First-principles data

| crystal | space group | system | functional | remark | result | experiment |
|---|---|---|---|---|---|---|
| CoNi2Si6 (1 0 0) | #71 | 3.8 Å thick layer | DFT-r2SCAN | doubtful | DOS near EF (about ±0.2 eV) 0.295 states/eV per atom | - |
| Ag4BiSbSr | #160 | - | DFT-PBEsol | - | DOS near EF (about ±0.4 eV) 0.186 states/eV per atom | - |
| Mg3P2 | P-3m1 | (11-20) surface, 6.2 Å film | HSEsol | - | EA 3.74 eV | - |
| SSe3W2 | #10 | nanosheet, 1-layer | LDA (VWN) | - | calculated minimum direct band gap 1.645 eV | - |
| chalcopyrite BeSnAs2 | I-42d | (110) surface, 11.9 Å film | RPBE | - | ionisation energy 4.68 eV | - |
| L10 NiCu | P4/mmm | - | DFT-r2SCAN | doubtful | DOS near EF (about ±0.2 eV) 1.034 states/eV per atom | - |
| R8 Ge | - | - | DFT-r2SCAN | - | DOS near EF (about ±0.4 eV) 0.116 states/eV per atom | - |
| ζ′-Au5Sn | - | - | DFT-PBE | - | DOS near EF (about ±0.4 eV) 0.281 states/eV per atom | - |
| CdSn3O4 | Amm2 | sheet, 1 layer | DFT (LDA) | - | calculated minimum direct band gap 1.444 eV | - |
| tetrataenite (FeNi) | - | (1 1 0)-oriented surface, 5.2 Å thick layer | DFT-PBE | - | magnetization M 1.77 Bohr magnetons per atom | - |
| N2NbTa (11-20) | #187 | 8.9 Å thick layer | DFT-PBEsol | - | surface energy 2.88 J m-2 | - |
| AgLi3 | #225 | - | DFT-PBE | doubtful: the cell and its end members may not have kept one structure | mixing energy relative to Li and Ag in the Im-3m structure -150.0 meV/atom | - |
| Cd2SeTe | #115 | P_Te center, -2.4% biaxial strain in the (001) plane, 1/8 doping | DFT-PBEsol | doubtful | substitution energy E_sub 1.30 eV | - |
| delafossite AgO2Rh (11-20) | - | 6.2 Å thick layer | DFT-HSE06 | - | calculated band-gap energy 1.33 eV | AgO2Rh (R-3m): optical gap 1.7 eV (the onset of absorption, at an unstated temperature, by diffuse reflectance, on a powder in KBr) |
| Al2NP (11-20) | #156 | 5.2 Å thick layer | DFT (LDA) | - | calculated minimum direct band gap 1.605 eV | - |
| HfRu2Sb2Zr (11-20) | #160 | 4.4 Å thick layer | DFT-PBE | - | work function 3.63 eV | - |